DFT results

With r2SCAN, we obtain for BeO (No. 136) (+2% biaxial strain in the (001) plane, other dimensions held) a calculated lowest direct band-gap energy E_dir of 7.748 eV. Experiment gives unstrained BeO (wurtzite, P63mc) a band gap of 10.6 eV.
Calculations on ordered CdS0.2Se0.8 (No. 71) with PET-MAD-S 1.6 (machine-learned potential) yield a lowest optical-branch frequency at the BZ center (negative for an imaginary mode) of 32.12 cm^-1.
Calculations on In3TeSeS (No. 8) (at 4.5 GPa) with HSE06@PBE yield a calculated lowest direct band-gap energy E_dir of 0.898 eV.
With PBE, we obtain for MgCdIn4S8 (F-43m) a calculated lowest direct band-gap energy E_dir of 1.406 eV.
Calculations on SnHfSSe3 (No. 6) with PBE+D3(BJ) (remark: doubtful) yield a DOS within ~0.2 eV of E_F of 0.187 states/eV per atom.
Calculations on BaTiO3 (No. 38) with PBEsol yield an average high-frequency dielectric constant of 6.244 and a directionally averaged long-wavelength refractive index of 2.499. As measured, it has a refractive index of 2.395 (orthorhombic, at 589 nm, least principal value). As measured, BaTiO3 (tetragonal perovskite, P4mm) has an electronic permittivity of 5.3 (single crystal, ellipsometry).
With PBEsol, we obtain for CuPt-ordered GaAs0.5Sb0.5 (No. 160) (-0.75% biaxial strain in the (0001) plane) a volume of 25.3 A^3/atom.
Calculations on Ga3PSb2 (P3m1) (at 3 GPa) with PET-OMat-S (machine-learned potential) yield a volume of 25.5 A^3/atom.
Calculations on Sc2GaAlO6 (Cm) (-3% uniaxial strain along [010], other dimensions held) with r²SCAN+D3(BJ)-ATM yield an energy difference ΔE with respect to the unstrained lattice of 11.05 meV/atom and a uniaxial stress (+ tensile, − compressive) of -11.16 GPa.
Calculations on CuScO2 (No. 194) (on the lattice of CuGaO2) with PBE0 yield a calculated lowest direct band-gap energy E_dir of 4.193 eV. In experiments on unstrained CuScO2 (3-layer polytype, R-3m), the optical gap is 3.88 eV (powder, UV-vis absorption spectra).
With SevenNet-l3i5 (machine-learned potential), we obtain for Ba2AlSbO6 (No. 123) (remark: without LO-TO splitting) an ω_max(Γ) of 628 cm^-1.
Calculations on a two-dimensional (2D) nanosheet of SnTiO3 with PBEsol yield an electron affinity of 3.20 eV.